Computed values

When a neutral boron interstitial defect (B_{i}) in Hf2InSc3N6 (#6) (24-atom supercell, elemental reference states) is calculated with PET-MAD-S 1.6 (machine-learned potential), the formation energy is 4.35 eV.
When Zn3MgSSe3 (#156) is calculated with hybrid DFT (HSE06), the theoretical largest gap near EF is 2.743 eV and the theoretical electronic gap between occupied and empty levels is 2.743 eV.
We ran DFT-PBEsol on a neutral oxygen-site vacancy (VO) in Ti8C5O3 (#166) (32-atom supercell, elemental reference states) and found that its formation energy is 4.78 eV.
When a (001) slab of Sn2Ni8Sb (#71) (10.9 Å thick layer) is calculated with DFT (r2SCAN), the specific surface energy is 1.96 J/m².
When NbTaCN (#156) is calculated with r²SCAN+SOC, the density of states N(E) averaged over approximately EF ± 0.4 eV is 0.361 states/eV per atom.
When melilite-type V2CoK2O7 is calculated with DFT (r2SCAN), the unit-cell parameter a is 8.421 Å and the cell length c is 5.575 Å. When V2CoK2O7 (P-421m) is measured, a = 8.457, c = 5.573 Å (powder X-ray diffraction).
When W3ZrHf2N6 (#143) is calculated with PET-MAD-S 1.6 (machine-learned potential), the atomic volume is 11.6 Å^3/atom.
When As substituting for Mn in L12 MnPt3 (Pm-3m) (1 in 8) is calculated with DFT (r2SCAN), the unit-cell parameter a is 3.918 Å, the mean dopant-site bond length (CN = 12) is 2.789 Å and the per-atom volume change ΔV/V0 is 0.685 %.